DFT results

compound	symmetry	case	experiment	functional	remark	elastic Debye temperature [K]
TiCo	Pm-3m	-	Debye temperature 400 K (from elastic constants, quoted from Siethoff)	GGA-PBEsol	doubtful	394.4
ScAlP2	P3m1	-	-	GGA-PBEsol	-	293.6
InGa2Al3As6	P31m	-	-	r²SCAN+D3(BJ)	-	347.8
CdMg2SeTe2	P3m1	-	-	GGA-PBEsol	-	186.3
CSi7	P-4m2	-	-	GGA-PBEsol	-	655.3
L12 Ni3Pt	-	-	-	GGA-PBE	-	387.7
fcc nickel	-	-	Debye temperature 375 K (fcc)	DFT-LDA	-	521.7
GeSn2N4	Pm	-	-	SevenNet-0 (machine-learned potential)	-	344.7
InGaAl4N6	Cm	-	-	PET-MAD-S 1.6 (machine-learned potential)	-	720.0
YGa2AlN4	P2/m	using the YSc2AlN4 cell parameters	-	r²SCAN+rVV10	-	480.2
TiIn	P4/mmm	-	-	WC	-	356.9
Al3P2Sb	P3m1	-	-	GGA-PBE	-	408.5
Sc2InGaO6	P-6m2	-	-	GGA-PBEsol	-	518.6
In3GaP2As2	P-4m2	-	-	GGA-PBEsol	-	282.1
perovskite RbMnF3	Pm-3m	-	Debye temperature 376.6 K (perovskite (cubic), 295 K, from elastic constants, from room-temperature elastic constants, Hill average)	GGA-PBEsol	-	357.0
CsTlBr2	P-3m1	-	-	GGA-PBE	-	101.3